DFT results

[r²SCAN] δ-AuSn: shear modulus = 23 GPa, E-modulus = 64 GPa; vs measured: Young's modulus = 87 GPa (δ, bulk specimen, nanoindentation)
[r2SCAN, at 300 K with vibrations] SrAu2F8 (space group I422): vibrationally corrected r²SCAN volume at room temperature = 16.90 Å³ per atom
[r2SCANh] Ag4ScGa3(SO4)8 (space group C2/m): magnetic moment = 0.0 μB/atom
[r²SCAN] Sr16Sc15SbO40 (space group Cm): mean atomic volume = 15 Å³ per atom
[DFT (r2SCAN)] Ni4TiGeO8 (space group F-43m), start: r²SCAN: energy gap E_g of the r²SCAN calculation used as input to G₀W₀ = 2.36 eV
[r²SCAN] Li4Ag4In (space group P-3m1), (11-20) surface: surface energy σ = 0.8 J m⁻²
[r2SCAN+rVV10] TlTe2 (space group Cmcm): shear modulus = 11 GPa, E-modulus = 29 GPa
[the study of a defect (r2SCAN+rVV10, against HSE06's band edges)] HgCdTeS (space group R3m), interstitial F: defect formation energy E_f (E_F at midgap, most favorable chemical potentials) = 0.38 eV, midgap interstitial formation energy E_form relative to the elemental phase = -2.71 eV
[the study of a defect (r2SCAN+rVV10, against HSE06's band edges)] In7AlSb8 (space group F-43m), interstitial Ag: defect formation energy E_f (E_F at midgap, most favorable chemical potentials) = 0.94 eV, midgap interstitial formation energy E_form relative to the elemental phase = 0.94 eV
[r2SCAN+rVV10] Sc4TiCo5 (space group P4/mmm): shear modulus = 73 GPa, E-modulus = 180 GPa
[r²SCAN] Zr2CuSi2 (space group C2/m), (31-1) surface: surface energy σ = 1.9 J m⁻²
[r2SCAN, against HSE06's band edges] ordered Ge0.75Si0.25O2 (space group P3_221), point defect Na_{i}: donor energy level below the bottom of the conduction band = 0.81 eV, depth ΔE of the deepest defect level from the closer of E_c and E_v = 0.81 eV
[r²SCAN] Heusler LiAg2Sn: density = 7.82 g/cm³, ΔE vs. competing phases = 10 meV per atom, energy of cohesion = 2.84 eV atom⁻¹, DOS(E_F) = 0.23 per eV per atom
[r²SCAN] SmNi4Si (space group Cmmm): K_0 = 164 GPa
[the study of doping limits (r2SCAN+rVV10, against HSE06's band edges)] Cu2HgGeTeSe3 (space group Cm): n-type doping limit (E_CBM − E_F) = -0.05 eV, E_F − E_V at the p-type doping limit = -0.06 eV
[r2SCAN+rVV10] Ca3Au4 (space group R-3): formation energy = -0.8 eV atom⁻¹
[r2SCAN+U] MgFeSiO4 (space group Pnma): magnetic moment = 0.0 μB/atom
[r2SCAN+rVV10] BiIn4Te3 (space group I4/mmm), (100) surface: vacuum work function = 4.4 eV
[r²SCAN] La4Al3O10 (space group I4/mmm), (001) surface: vacuum work function = 2.8 eV
[r²SCAN] Y2InN (space group P6_3/mmc): formation energy = -1.2 eV atom⁻¹
[HSE] Pr3SbO7 (space group Cmcm) (remark: 4f moments left out): magnetic moment = 0.0 μB/atom
[r2SCAN, without spin-orbit coupling, over all directions] wollastonite-type calcium metagermanate: electron band mass = 0.47 m_0
[r²SCAN] Ti2WGa (space group Fm-3m), (311) surface: surface energy σ = 2.5 J m⁻²
[r²SCAN] YZr4N5 (space group Immm), (103) surface: vacuum work function = 2.0 eV
[HSE06 with spin-orbit coupling where it matters, averaged at 300 K, over all directions] Ga4SnSb2Se (space group I-4), carriers: holes: ⟨m_h*⟩ (HSE06) = 0.22 m_0
[HSE06+D3] Ge2SeS (space group Pmc21): theoretical electronic band gap = 1.6 eV; vs measured: Ge2SeS (alloy, Pnma): band gap = 1.28 eV (optical absorption)
[r2SCAN+rVV10] 2H-AgInO2 (space group P63/mmc), (10-10) surface: electron affinity E_ea calculated with a semilocal XC functional = 5.16 eV, semi-local DFT ionization potential (IP) = 5.91 eV
[r2SCAN+U] ZnMn11O16 (space group C222): K_0 = 145 GPa
[HSE] BiAl16Sb15O48 (space group R3): theoretical band-gap energy (incl. SOC) = 3.76 eV
[r²SCAN] Mg8In7WF40 (space group C2): density = 4.39 g/cm³, ΔE vs. competing phases = 57 meV per atom, energy of cohesion = 4.48 eV atom⁻¹
[r2SCAN+rVV10] ScNbC2 (space group R-3m): density = 5.74 g/cm³, ΔE vs. competing phases = -42 meV per atom, energy of cohesion = 7.38 eV atom⁻¹, DOS(E_F) = 0.13 per eV per atom
[r²SCAN] Ca8Mg8SbO4(AsO4)7F8 (space group C2), (001) surface (remark: may be polar): surface energy σ = 1.2 J m⁻²